First-principles data

r2SCAN gives mullite-type PbAlO(BO$_3$) a cell length a of 7.013 Å, a b of 5.746 Å and a cell length c of 8.046 Å. Measurements on it find a = 6.921, b = 5.713, c = 8.021 Å (295 K, powder neutron diffraction, on the paper's own axes).
rVV10 gives CaTiSiO5 [C2/c] a cell length a of 6.621 Å, a b of 8.785 Å, a cell length c of 7.094 Å and an angle between the a and c axes of 113.80 degrees.
PBE+D3 predicts that IrSn$_2$ [Fm$\bar{3}$m] has a cell length a of 6.366 Å. As measured, it has a = 6.34 Å (fluorite, 298 K).
BEEF-vdW predicts that D03 Fe$_3$Ga has a cell length a of 5.815 Å. Experiment gives it a = 5.812 Å.